Compound & Symmetry & Case & lab value & Method & Result \\
\hline
orthorhombic NiCoFe$_{6}$ & Amm2, orthorhombic & - & - & PBEsol & lattice constant a 3.964 Å; lattice constant b 5.624 Å; lattice constant c 7.929 Å; density 8.505 g/cm³; mean distance to the nearest neighbour 2.423 Å \\
hexagonal BiGaCu$_{6}$ & P$\bar{6}$m2, hexagonal & (0001)-plane biaxial strain: -0.5% & - & PBE & lattice constant a 5.646 Å; lattice constant c 4.230 Å; density 9.386 g/cm³; mean distance to the nearest neighbour 2.598 Å; shortest distance from Bi to its first shell of neighbours 2.792 Å; longest distance from Bi to its first shell of neighbours 2.823 Å \\
orthorhombic FeLi$_{2}$Ge$_{2}$O$_{6}$ & Fdd2, orthorhombic & - & - & PBE+U & lattice constant a 7.638 Å; lattice constant b 19.70 Å; lattice constant c 7.554 Å \\
hexagonal LiIO$_{3}$ & - & under uniaxial strain of +3% in the [0001] direction & unstrained LiIO3 (P63): a = 5.481 Å, density 4.48 g/cm³ (293 K) & PBEsol & lattice constant a 5.391 Å; lattice constant c 5.215 Å; density 4.602 g/cm³; mean distance to the nearest neighbour 1.881 Å; shortest distance from I to its first shell of neighbours 1.832 Å; longest distance from I to its first shell of neighbours 1.832 Å \\
hexagonal SnTlIn$_{2}$Ti$_{12}$ & P$\bar{6}$m2, hexagonal & under uniaxial strain of +1.5% in the [0001] direction & - & PBEsol & lattice constant a 5.817 Å; lattice constant c 9.607 Å; density 6.647 g/cm³; mean distance to the nearest neighbour 2.887 Å; shortest distance from Sn to its first shell of neighbours 2.909 Å; longest distance from Sn to its first shell of neighbours 2.923 Å \\
monoclinic VTaZrSi$_{6}$ & P2, monoclinic & under uniaxial strain of +0.75% in the [010] direction & - & r2SCAN & lattice constant a 4.745 Å; lattice constant b 6.629 Å; lattice constant c 4.789 Å; density 6.215 g/cm³; mean distance to the nearest neighbour 2.552 Å; shortest distance from V to its first shell of neighbours 2.530 Å \\
tetragonal Nb$_{2}$Mo$_{2}$CN$_{3}$ & I4/mmm, tetragonal & at 10 gigapascals & - & r2SCAN & lattice constant a 4.326 Å; lattice constant c 8.749 Å; density 8.757 g/cm³; mean distance to the nearest neighbour 2.154 Å; mean distance from the Mo site to its 6 nearest neighbours 2.171 Å \\
L12 Co$_{3}$Ta & - & - & a = 3.61 Å (α cP4), density 12.25 g/cm³ (α, Cu3Au type, X-ray density, metastable phase, X-ray diffraction) & PBEsol & lattice constant a 3.597 Å; density 12.77 g/cm³; mean distance to the nearest neighbour 2.543 Å; shortest distance from Ta to its first shell of neighbours 2.543 Å; longest distance from Ta to its first shell of neighbours 2.543 Å \\
tetragonal In$_{4}$AgNi & I422, tetragonal & (001)-plane biaxial strain: +0.5% & - & PBE & lattice constant a 6.824 Å; lattice constant c 5.449 Å; density 8.189 g/cm³; mean distance to the nearest neighbour 2.844 Å; shortest distance from In to its first shell of neighbours 2.903 Å; longest distance from In to its first shell of neighbours 3.625 Å \\
rhombohedral SnZn$_{2}$GeO$_{6}$ & R3, rhombohedral & - & - & PBEsol & lattice constant a 5.154 Å; lattice constant c 13.57 Å; density 6.670 g/cm³; mean distance to the nearest neighbour 1.945 Å \\
cubic Mo & Im$\bar{3}$m, cubic & - & a = 3.147 Å (bcc, powder, 298 K, filings annealed 1000 C for 3 h), density 10.22 g/cm³ (at STP) & PBE & lattice constant a 3.159 Å; density 10.11 g/cm³; mean distance to the nearest neighbour 2.736 Å; shortest distance from Mo to its first shell of neighbours 2.736 Å; longest distance from Mo to its first shell of neighbours 2.736 Å \\
triclinic CaGe$_{2}$O$_{5}$ & - & under uniaxial strain of -1.5% in the [010] direction & CaGe2O5 (P-1): c = 6.862 Å (powder X-ray diffraction, on the paper's own axes); unstrained CaGe2O5 (phase not stated): density 4.86 g/cm³ & PBE & lattice constant a 5.599 Å; lattice constant b 5.511 Å; lattice constant c 6.984 Å; density 4.650 g/cm³; mean distance to the nearest neighbour 1.861 Å; shortest distance from O to its first shell of neighbours 1.774 Å \\
orthorhombic ZnBe$_{3}$O$_{4}$ & Amm2, orthorhombic & under uniaxial strain of +0.75% in the [010] direction & - & PBE & lattice constant a 2.795 Å; lattice constant b 6.845 Å; lattice constant c 7.261 Å; density 3.740 g/cm³; mean distance to the nearest neighbour 1.670 Å; shortest distance from Zn to its first shell of neighbours 1.899 Å \\
SnZnO2 & P4mm & at 1.5 GPa & - & PBE+D3(BJ) & lattice constant a 3.855 Å; lattice constant c 4.236 Å; density 5.699 g/cm³; mean distance to the nearest neighbour 2.065 Å; shortest distance from Sn to its first shell of neighbours 2.219 Å; longest distance from Sn to its first shell of neighbours 2.219 Å \\
Tm2Cr4Ru13 & R3m & - & - & PBE & lattice constant a 8.806 Å; lattice constant c 12.80 Å \\
Y2TiO5 & Cmcm & - & - & PBE & lattice constant a 4.072 Å; lattice constant b 11.06 Å; lattice constant c 10.51 Å; density 4.293 g/cm³; mean distance to the nearest neighbour 2.041 Å \\
monoclinic BiTiScLaO$_{6}$ & Pm, monoclinic & at 6 gigapascals & - & PBEsol & lattice constant a 5.072 Å; lattice constant b 3.453 Å; lattice constant c 7.644 Å; density 6.657 g/cm³; mean distance to the nearest neighbour 1.984 Å; shortest distance from O to its first shell of neighbours 1.796 Å \\
wurtzite AlSb & - & (11$\bar{2}$0)-plane biaxial strain: +0.5% & unstrained AlSb (cubic, F-43m): density 4.26 g/cm³ (298 K) & PBEsol & lattice constant a 4.361 Å; lattice constant c 7.196 Å; density 4.184 g/cm³; mean distance to the nearest neighbour 2.671 Å; shortest distance from Sb to its first shell of neighbours 2.671 Å; longest distance from Sb to its first shell of neighbours 2.687 Å \\
CuPt-ordered In$_{0.5}$Ga$_{0.5}$As & - & (0001)-plane biaxial strain: +3% & - & PBEsol & lattice constant a 4.280 Å; lattice constant c 20.10 Å; density 5.224 g/cm³; mean distance to the nearest neighbour 2.526 Å; shortest distance from As to its first shell of neighbours 2.452 Å; longest distance from As to its first shell of neighbours 2.641 Å \\
Hf3Ge3N8 & Imm2 & - & - & PBE & lattice constant a 6.002 Å; lattice constant b 6.273 Å; lattice constant c 9.093 Å; density 8.395 g/cm³; mean distance to the nearest neighbour 1.983 Å \\
Mo3ReS8 & P-6m2 & +1.5% biaxial strain in the (0001) plane & - & PBE+D3(BJ) & lattice constant a 3.195 Å; lattice constant c 23.87 Å; density 5.748 g/cm³; mean distance to the nearest neighbour 2.405 Å; shortest distance from Re to its first shell of neighbours 2.389 Å; longest distance from Re to its first shell of neighbours 2.389 Å \\
LiEuGa & P63mc & - & - & PBE+U & lattice constant a 9.652 Å; lattice constant c 7.481 Å \\
monoclinic ordered PdSi$_{0.5}$Ge$_{0.5}$ & P2$_{1}$, monoclinic & under uniaxial strain of -1% in the [010] direction & - & PBE & lattice constant a 4.980 Å; lattice constant b 4.675 Å; lattice constant c 5.463 Å; density 8.241 g/cm³; mean distance to the nearest neighbour 2.493 Å; shortest distance from Pd to its first shell of neighbours 2.435 Å \\
monoclinic Mn$_{2}$Cr$_{2}$SrO$_{8}$ & C2/m, monoclinic & - & - & PBE+U & lattice constant a 13.13 Å; lattice constant b 3.024 Å; lattice constant c 9.403 Å; β of the conventional cell 130.4 ° \\
monoclinic Al$_{3}$Ga$_{3}$Au$_{2}$Ir$_{2}$ & Pm, monoclinic & - & - & LDA & lattice constant a 5.182 Å; lattice constant b 4.229 Å; lattice constant c 7.349 Å; density 11.02 g/cm³; mean distance to the nearest neighbour 2.509 Å; β of the conventional cell 91.60 ° \\
SnGeSe4 & P-3m1 & - & - & r2SCAN+D3(BJ) & lattice constant a 3.712 Å; lattice constant c 12.35 Å; density 5.716 g/cm³; mean distance to the nearest neighbour 2.638 Å \\
rhombohedral GaIn$_{2}$Li$_{4}$As & R$\bar{3}$m, rhombohedral & under uniaxial strain of +1.6% in the [11$\bar{2}$0] direction & - & PBEsol & lattice constant a 4.580 Å; lattice constant c 22.64 Å; density 4.814 g/cm³; mean distance to the nearest neighbour 2.725 Å; shortest distance from As to its first shell of neighbours 2.659 Å; longest distance from As to its first shell of neighbours 2.792 Å \\
ScAlO3 & R3 & - & ScAlO3 (perovskite, Pnma): density 4.28 g/cm³ & PBEsol & lattice constant a 5.053 Å; lattice constant c 27.13 Å; density 3.984 g/cm³; mean distance to the nearest neighbour 1.933 Å; shortest distance from Sc to its first shell of neighbours 1.992 Å; longest distance from Sc to its first shell of neighbours 2.206 Å \\
monoclinic ordered Ge$_{0.125}$Si$_{0.875}$ & Cm, monoclinic & (001)-plane biaxial strain: +1.2% & - & PBEsol & lattice constant a 12.98 Å; lattice constant b 3.916 Å; lattice constant c 6.653 Å; density 2.690 g/cm³; mean distance to the nearest neighbour 2.369 Å; shortest distance from Ge to its first shell of neighbours 2.404 Å \\
C54 TiSi$_{2}$ & - & under uniaxial strain of -1.5% in the [100] direction & TiSi2 (Fddd): a = 4.8, b = 8.27, c = 8.55 Å (quoted from Rosenkranz and Frommeyer, on the paper's own axes); unstrained TiSi2 (orthorhombic, Fddd): density 4.13 g/cm³ (X-ray density) & PBE & lattice constant a 4.737 Å; lattice constant b 8.272 Å; lattice constant c 8.611 Å; density 4.096 g/cm³; mean distance to the nearest neighbour 2.543 Å; shortest distance from Ti to its first shell of neighbours 2.561 Å \\
Zn3PAs & Cmme & - & - & PBE & lattice constant a 8.014 Å; lattice constant b 8.398 Å; lattice constant c 5.897 Å; density 5.054 g/cm³; mean distance to the nearest neighbour 2.492 Å \\
tetragonal Cr$_{2}$Nb$_{2}$CN & P4mm, tetragonal & - & - & r2SCAN & lattice constant a 3.046 Å; lattice constant c 7.299 Å; density 7.743 g/cm³; mean distance to the nearest neighbour 2.070 Å; shortest distance from N to its first shell of neighbours 2.008 Å; longest distance from N to its first shell of neighbours 2.300 Å \\